Computed values

Compound, Space group, System, measured, Functional, Remark, Result
rutile TiO2, P4_2/mnm, "V(O)^{0}, simulation box of 24 atoms", "undoped TiO2 (rutile, P42/mnm): band gap = 3.0 eV (bulk)", DFT (PBEsol), -, calculated max. energy gap near EF 2.184 eV; calculated gap between the highest occupied and lowest unoccupied levels 0.000 eV
Ga3AlO6, R3, "neutral Ga vacancy (site 1 of 3), 40-atom cell", "Al0.5Ga1.5O3 (alloy, monoclinic beta, C2/m): band gap = 5.15 eV (film, XPS energy loss onset)", DFT-LDA, -, calculated max. energy gap near EF 2.579 eV; calculated gap between the highest occupied and lowest unoccupied levels 0.044 eV
alpha-BaSnP2O8, -, "Si(P), x_Si = 25%", "undoped BaSnP2O8 (C2/m): optical gap = 3.65 eV (UV absorption edge, UV-Vis absorption)", TPSS, -, calculated max. energy gap near EF 3.944 eV; calculated gap between the highest occupied and lowest unoccupied levels 0.030 eV
BiInSe3, -, "In(Bi)^{0} in a sheet, simulation box of 35 atoms", -, HSE06@PBE, -, calculated max. energy gap near EF 1.779 eV; calculated gap between the highest occupied and lowest unoccupied levels 1.779 eV
In2GaAlO6, P-6m2, "Ga(i)^{0}, simulation box of 30 atoms", -, AM05, -, calculated max. energy gap near EF 0.934 eV; calculated gap between the highest occupied and lowest unoccupied levels 0.000 eV
WMo3Te8, Imm2, "neutral W-on-Mo antisite (site 1 of 2), 24-atom cell", -, rev-vdW-DF2, -, calculated max. energy gap near EF 0.735 eV; calculated gap between the highest occupied and lowest unoccupied levels 0.735 eV
Si, C2/m, "V(Si)^{0} (site 4 of 4), simulation box of 48 atoms", Si (Fd-3m): band gap = 1.14 eV (undoped), hybrid DFT (HSE06), "doubtful: the step to a band edge, which was taken from another method's bands, may not hold here", calculated max. energy gap near EF 0.340 eV; calculated gap between the highest occupied and lowest unoccupied levels 0.000 eV
ordered Sn0.5Si0.5O2, Cmmm, "V(Sn)^{0}, simulation box of 24 atoms", -, HSEsol, -, calculated max. energy gap near EF 2.902 eV; calculated gap between the highest occupied and lowest unoccupied levels 0.000 eV; net μ_spin per cell 1.996 μB; largest single-site spin moment (m_max) 0.279 μB